Crystal	Space group	Case	Functional	Remark	Result	experiment
BaPt2Li4	I4/mmm	-	MACE-MPA-0 (machine-learned potential)	doubtful: the cell is unstable against strain in DFT	shear modulus (Hill average) 11.11 GPa; Young's modulus (Hill average) 31.25 GPa; elastic constant C11 66.52 GPa; elastic constant C12 64.72 GPa; elastic constant C13 28.78 GPa; elastic constant C33 123.5 GPa	-
TiIrAuCu	Pmmm	-	r2SCAN meta-GGA	-	density of states within about 0.2 eV of the Fermi level 0.902 states/eV per atom; mean Fermi velocity 2.636 10⁵ m/s; Drude plasma energy (mean over directions) 3.947 eV; resistivity times mean free path, ρλ (mean over directions) 10.79 10⁻¹⁶ Ω m²	-
Y3PdGa2	P4/mmm	-	PBEsol+DMFT	-	largest lasting moment of a d shell in the paramagnet 0.016 μB; largest instantaneous moment of a d shell 0.761 μB; mass enhancement of the quasiparticles 1.003	-
Pd5Ni	P4/mmm	-	r²SCAN+SOC	-	calculated band gap 0.00 eV	-
InAlB2P4	Pmm2	at 7.5 GPa	HSE06 hybrid DFT	-	lowest optical phonon at the zone centre (negative if imaginary) 87.33 cm⁻¹	-
BaZrN2	P4/nmm	pressure: 16 GPa	DD-PBE0	-	calculated smallest direct gap 1.817 eV	BaZrN2 (P4/nmm) at ambient pressure: smallest direct gap = 1.99 eV (298 K, diffuse reflectance)
ScZr4	I4/m	-	rev-vdW-DF2	-	formation energy 0.02 eV per atom	-
MgZrAuAg	F-43m	-	PET-OMAD-S (machine-learned potential)	-	formation energy -0.41 eV per atom	-